First-principles data

K2Bi2O2SSe [P4mm] by BEEF-vdW -> mean electron effective mass 0.25 electron masses
TiTaIn2 [P4/mmm] by PBEsol -> formation energy -0.02 eV per atom
Hf1 Li1 Sc2 [P4/mmm] by MACE-MPA-0 (machine-learned potential) -> formation energy 0.06 eV per atom
Li1 Ru1 Zn2 [Fm-3m] by PET-MAD-S 1.6 (machine-learned potential) -> shear modulus (Hill average) 37.04 GPa, Young's modulus (Hill average) 100.6 GPa, elastic constant C11 131.1 GPa, elastic constant C12 111.5 GPa, elastic constant C44 82.23 GPa, Poisson's ratio (Hill average) 0.358
Pd5 Ti1 Zn1 [P4/mmm] by PET-OMat-S (machine-learned potential) (remark: without LO-TO splitting) -> highest zone-center phonon frequency 231 cm⁻¹
Cd2 Pt3 Si1 [R-3m] by HSE06 -> volume 16.6 Å³ per atom
Pb2 S1 Se2 Sn2 Te1 [Cm] by vdW-DF2 -> elastic Debye temperature 139.9 K
Cd1 Hg3 Te5 Zn1 [R3m] by HSE06 -> calculated smallest direct gap 0.397 eV
Fe1 Hf1 Ni1 Si2 [I-4m2] by PBEsol -> elastic constant C33 338.1 GPa, elastic constant C44 112.2 GPa, Poisson's ratio (Hill average) 0.275, longitudinal speed of sound in a polycrystal 6.205 km/s, transverse speed of sound in a polycrystal 3.457 km/s, elastic Debye temperature 485.5 K
Ga1 Ni2 Y2 [Immm], +1.5% biaxial strain in the (001) plane, other dimensions held by r2SCAN -> density of states within about 0.2 eV of the Fermi level 0.634 states/eV per atom, energy relative to the unstrained cell 5.734 meV/atom, mean in-plane stress, positive in tension 3.203 GPa
Ge1 O6 Pt2 [C2/m] by evGW0@r²SCAN -> calculated band gap 3.46 eV
α-diplatinum silicide by HSE06 -> density of states within about 0.2 eV of the Fermi level 0.206 states/eV per atom, mean Fermi velocity 12.59 10⁵ m/s
Cd3 Hg2 Mg1 Se6 [P3m1] by LDA -> formation energy -0.52 eV per atom
scandium aluminate (ScAlO3) [Pmc21] by TASK -> calculated band gap 4.78 eV
B1 Ga2 In2 Sb5 [I-4m2] by PBEsol -> lowest optical phonon at the zone centre (negative if imaginary) 32.86 cm⁻¹
AgMg2BO4 [I-42m] by rVV10 -> mean electron effective mass 0.36 electron masses
H2 K1 P1 [Imm2] by RPA@r²SCAN -> formation energy -0.33 eV per atom
Ca1 Cd1 Pt2 Sr1 [Imm2] by HISS+SOC -> volume 23.7 Å³ per atom
Mg5 Se2 Te3 [I-4m2] by r²SCAN+D4 -> static dielectric constant 7.1
B1 Cl1 N2 Sr2 [R-3m] by PBEsol -> mean electron effective mass 0.41 electron masses
Ba2 Br1 C1 I1 N2 [Cm], at 1.5 GPa by MACE-MPA-0+D3(BJ) (machine-learned potential) (remark: doubtful: it relaxed to a cell whose proportions differ from the given one's by over 8%) -> volume 27.2 Å³ per atom
Al2 C2 Ca1 [P-3m1], -2.4% biaxial strain in the (0001) plane by PBE0 -> calculated band gap 2.27 eV
VFeBi [P63/mmc] by r2SCAN (remark: doubtful) -> formation energy 0.58 eV per atom
ScRhNi2 [P4/mmm] by r2SCAN -> density 8.271 g/cm³, mean distance to the nearest neighbour 2.631 Å, lattice constant a 3.720 Å, lattice constant c 3.848 Å, mean distance from the Ni site to its 12 nearest neighbours 2.661 Å
double perovskite MgLa2GeO6, at 15 GPa by PBEsol -> volume 10.8 Å³ per atom
Hg1 Mg2 S5 Zn2 [R3m] by r2SCAN (remark: doubtful) -> lattice thermal conductivity along the c axis at 300 K 0.658 W/(m K)
Ca6 S8 Sn1 [Fm-3m] by SCAN -> hole mass (harmonic mean over directions) 0.579 m_e
zinc-blende boron phosphide, +4.5% shear strain between [110] and [001] by SevenNet-0 (machine-learned potential) (remark: without LO-TO splitting) -> highest zone-center phonon frequency 576 cm⁻¹ [observed: unstrained BP (zinc blende, F-43m): highest zone-centre phonon = 794 cm⁻¹ (300 K, Raman scattering)]
Ga1 Sb1 Sn1 [P-3m1], +3% uniaxial strain along [1-100] by PBEsol -> volume 31.4 Å³ per atom
As2 Au4 Sr1 [R-3m] by MACE-MPA-0 (machine-learned potential) -> bulk modulus 53 GPa
B2 Cd1 [P6/mmm] by vdW-DF-cx -> density of states within about 0.4 eV of the Fermi level 0.237 states/eV per atom
Al5 Rh4 Ru1 [P4/mmm] by PBEsol -> elastic constant C33 374.7 GPa, elastic constant C44 119.8 GPa, Poisson's ratio (Hill average) 0.264, longitudinal speed of sound in a polycrystal 6.749 km/s, transverse speed of sound in a polycrystal 3.821 km/s, elastic Debye temperature 536.3 K